| Formula | Space group | System | Method | Result | measured |
|---|---|---|---|---|---|
| Fe3(H2PO4)(PO4)(OH)5·H2O | Cm, No. 8 | - | r2SCAN+rVV10 | volume 9.1 Å³/atom | - |
| TlHgSeS | C2, No. 5 | - | r2SCAN+rVV10 | formation energy -0.27 eV/atom | - |
| WNiB(010) | Cmcm, No. 63 | ISPIN = 1 | DFT-r2SCAN | work function 4.98 eV | - |
| HfSe2S | Pnma, No. 62 | - | r2SCAN+rVV10 | density 6.86 g/cm³; energy above competing phases -6 meV/atom; cohesive energy 5.06 eV/atom | - |
| Sr3Co2O5Cl2 | Immm | - | DFT-PBE | volume 16.0 Å³/atom | Sr3Co2O5Cl2 (I4/mmm): volume = 15.06 Å³/atom (diffraction) |
| CaMgIr4B4 | F222, No. 22 | - | DFT-r2SCAN | computed band gap 0.00 eV | - |
| SiHF3 | R3m | - | optB86b-vdW | volume 15.2 Å³/atom | - |
| RbTlPb2S3 | P-1, No. 2 | - | r2SCAN+rVV10 | computed band gap 1.69 eV | - |
| yttrium antimonide | P63/mmc, No. 194 | - | r2SCAN+rVV10 | density 5.83 g/cm³; energy above competing phases 40 meV/atom; cohesive energy 4.93 eV/atom; states at Fermi level 0.12 per eV per atom | YSb (Fm-3m): density = 5.97 g/cm³ (298 K), cohesive energy = 911 kJ/mol (heats of formation) |
| Rb3LuAs2O6 | P-3m1 | - | DFT-HSE06 | volume 18.6 Å³/atom | - |
| ytterbium oxybromide | P4/nmm, No. 129 | - | DFT-r2SCAN | computed band gap 0.27 eV | - |
| RbLaSe2 | R-3m, No. 166 | - | DFT-HSE06 | magnetic moment 0.00 μB/atom | - |
| Mn2ScOsO6 | R3, No. 146 | - | r2SCAN+U | magnetic moment 0.00 μB/atom | - |
| TiV8 | I4/mmm, No. 139 | - | DFT-PBE | density 6.06 g/cm³; cohesive energy 5.35 eV/atom; states at Fermi level 1.81 per eV per atom | - |
| Cs2CoGaO4 | C2, No. 5 | - | r2SCAN+U | density 5.32 g/cm³; energy above competing phases 27 meV/atom | - |
| Sr2NpPd6 | P-3m1, No. 164 | - | DFT-PBE | formation energy -0.52 eV/atom | - |
| SmThN2 | R-3m, No. 166 | - | DFT-r2SCAN | density 10.15 g/cm³; energy above competing phases 1 meV/atom; states at Fermi level 0.28 per eV per atom | - |
| CsSbF6 | Fm-3m | - | DFT-r2SCAN | density 2.61 g/cm³; energy above competing phases 37 meV/atom; cohesive energy 3.83 eV/atom | - |
| LiUCu2P2 | P-3m1 | - | DFT-PBE | density 7.98 g/cm³; energy above competing phases 19 meV/atom; cohesive energy 4.23 eV/atom; states at Fermi level 0.37 per eV per atom | - |
| Rb2AuSn | Cmcm | - | DFT-r2SCAN | formation energy -0.22 eV/atom | - |
| gadolinium oxyfluoride | I4/m, No. 87 | - | DFT-r2SCAN | density 5.09 g/cm³; energy above competing phases 199 meV/atom; cohesive energy 6.49 eV/atom | GdOF (phase not stated): density = 7.67 g/cm³ |
| CsFeO2 | Fd-3m | - | DFT-PBE | volume 19.4 Å³/atom | - |
| NaAgHfF6 | P-6, No. 174 | - | DFT-r2SCAN | volume 11.8 Å³/atom | - |
| NaCoF4 | P21/c, No. 14 | - | DFT-r2SCAN | largest atomic moment 3.01 μB; magnetisation 0.00 T; lead of parallel spins over the best other order -82 meV per magnetic atom | - |